When cubic chromium mononitride is calculated with LAK (remark: not the ground state), the N(E) within ~0.2 eV of EF is 0.112 states/eV per atom, the spin polarisation near the Fermi level is 58.21 % and the maximum spin magnetic moment on a single atom is 2.914 μB. As measured, CrN (Fm-3m) has an ordered moment of 2.4 μB (for Cr, in the orthorhombic phase below the Néel point, by neutron diffraction). When Hg3S2Te [P3m1] is calculated with PET-OMat-S (machine-learned potential), the formation energy from the elements is -0.10 eV/atom. We ran HSE06@PBE on Ga2BP3 [P3m1] and found that its calculated smallest direct gap is 1.748 eV. We ran MACE-MPA-0+D3(BJ) (machine-learned potential) on thallium gallium sulfide [P3m1] and found that its compression modulus is 28 GPa. When BaCaNb2O6 [P4/mmm] (-4.5% biaxial strain in the (001) plane) is calculated with GGA-PBEsol, the strain-induced change in total energy is 79.28 meV/atom and the ⟨σ∥⟩ (tension positive) is -24.32 GPa. We ran PBE+D3(BJ) on Zr5AsPTe4 [R3m] (+2% biaxial strain in the (0001) plane) and found that its average volume per atom is 23.5 Å³/atom. We ran SevenNet-0 (machine-learned potential) on AlCu intermetallic [Pm-3m] (started as P4/mmm) and found that its average volume per atom is 13.3 Å³/atom. When AlCu (C2/m) is measured, the volume is 14.03 Å³/atom (diffraction). We ran r²SCAN on the barium strontium zirconium oxide BaSr2Zr3O9 [P4/mmm] and found that its calculated smallest direct gap is 4.108 eV. When InAl2Sb2As [P3m1] (at 6 GPa) is calculated with LDA, the conduction-band effective mass is 0.08 mₑ. We ran GGA-PBE on ordered MgZr0.5Ti0.5O3 [I4/m] and found that its lowest zone-center optical phonon frequency (negative if imaginary) is -262.8 cm^-1. We ran HSE06@PBE on the potassium bismuth niobium oxide K2BiNbO6 [Fm-3m] and found that its calculated smallest direct gap is 2.199 eV. When wurtzite aluminium nitride (+1% uniaxial strain along [11-20]) is calculated with PET-MAD-S 1.6 (machine-learned potential) (remark: without LO-TO splitting), the highest Γ-point phonon frequency is 731 cm^-1. In the lab, AlN (F-43m) shows a highest zone-centre phonon of 646 cm⁻¹ (film, infrared spectroscopic ellipsometry).